chalcopyrite zinc germanium diphosphide | PBE0 | calculated E_g 2.6 eV; vs measured: band gap 2.2 eV (chalcopyrite, 298 K)
MgLu₂SiO₆ in R3̄ | DFT (r2SCAN) | V/N 10 Å^3/atom
Li₂PbSe₃ in Imm2 | DFT (LDA) | harmonic mean of the directional hole effective masses 0.316 m0
TiMo₇ in P4/mmm, ε_biax = -3% in the (001) plane | HISS | E(ε) − E(0) 52.01 meV atom⁻¹ | average in-plane stress (tensile positive) -18.57 GPa
La₄CuIn₃ in Pmm2, uniaxial [010] strain of +1% | r2SCAN+D3(BJ) | density of states N(E) averaged over approximately E_F ± 0.2 eV 0.797 states/eV per atom | E(ε) − E(0) 0.357 meV atom⁻¹ | uniaxial stress (+ tensile, − compressive) 0.387 GPa
K₂TeBr₄I₂ in C2/m | v2-sregTM | calculated E_g 1.9 eV
YNiHgGe2 in I-4m2 | r2SCAN-L | density of states N(E) averaged over approximately E_F ± 0.2 eV 0.268 states/eV per atom
Ge₅S₂Te₃ in Cm | DFT (LDA) | bulk modulus K 48 GPa
HfNb₃Ru₂ in P4/mmm | HISS | calculated E_g 0.0 eV
TiIr3 in P63/mmc | PBEsol+DMFT | highest long-lived on-site d-electron moment in the paramagnetic (PM) phase 0.099 Bohr magnetons | max. instantaneous d moment 1.571 Bohr magnetons | mass enhancement factor 1.036
Cu₃Ni in Pmm2 | MACE-MPA-0 (machine-learned potential) | formation energy from the elements 0.0 eV/atom
Ga₅As₂Sb₃ in R3m | optB86b-vdW (remark: doubtful: it includes the strain energy of another functional's geometry) | formation energy from the elements -0.2 eV/atom
rutile tin(IV) oxide | SCAN | calculated E_g 1.7 eV; vs measured: band gap 3.6 eV (300 K, optical)
V2Mo2SSe7 in P3m1 | r2SCAN+rVV10 | formation energy from the elements -0.8 eV/atom
CaCuBN in P4/nmm | DFT-PBEsol | density of states N(E) averaged over approximately E_F ± 0.2 eV 0.263 states/eV per atom | isotropic shear modulus μ (Hill approximation) 71.22 GPa | VRH-averaged elastic modulus E 178.9 GPa | elastic stiffness coefficient c11 190.7 GPa | elastic stiffness coefficient c12 94.90 GPa | elastic stiffness coefficient c13 68.93 GPa
TaVFe₄Ga₂ in I4/mmm | DFT-PBEsol | V/N 12 Å^3/atom